Computed values

According to GGA-PBEsol, the (1 1 1) facet of L12 Fe3Ni (4.0 Å film) (remark: doubtful) has a spin polarisation near the Fermi level of -75.74 % and a maximum spin magnetic moment on a single atom of 2.721 μB.

At the DFT-LDA level, the (11-20) facet of wurtzite cadmium monosulfide [No. 186] (8.4 Å film) shows a surface formation energy of 0.52 J m⁻².

At the DFT-LDA level, Sn_As in ordered In0.5Ga0.5As0.5Sb0.5 [No. 160] (1 in 7) shows a unit-cell edge length a of 4.257 angstrom, a cell parameter along the c axis of 21.42 angstrom, an average distance from the impurity site to the 4 nearest atoms of 2.657 angstrom and a lattice volume change on a per-atom basis of 0.702 %.

At the HSE06@PBE level, the (110) surface of stishovite (SiO2) [P42/mnm] (5.9 Å film) shows a theoretical minimum direct band gap of 6.003 eV. When bulk SiO2 (P42/mnm) is measured, the optical gap is 8.75 eV (single crystal, 290 K, optical absorption threshold).

According to GGA-PBEsol, V_Sb[0] in aluminium antimonide (AlSb) [No. 156] (under -0.75% of biaxial strain in the (0001) plane, 36-atom cell) has a mean radial displacement of the defect's first coordination shell (positive outward) of -0.452 angstrom and a largest displacement magnitude among host-lattice atoms of 0.864 angstrom.

At the GGA-PBEsol level, nickel (Ni) [No. 225] shows a unit-cell edge length a of 3.464 angstrom, a D_calc of 9.377 g/cm^3, an average nearest-neighbor distance of 2.450 angstrom and a min. internuclear distance of 2.450 angstrom. Experimentally, it has a = 3.52 Å and a density of 8.9 g/cm³ (fibre).

At the GGA-PBE level, Ta_Zr[0] in ZrTa2C3 [No. 164] (24-atom cell) shows a N(E) within ~0.4 eV of E_F of 0.315 states/eV per atom.

At the GGA-PBE level, InYAl2N4 [No. 111] shows a theoretical width of the largest electronic gap close to E_F of 1.402 eV and a theoretical energy gap between occupied and unoccupied states of 1.402 eV.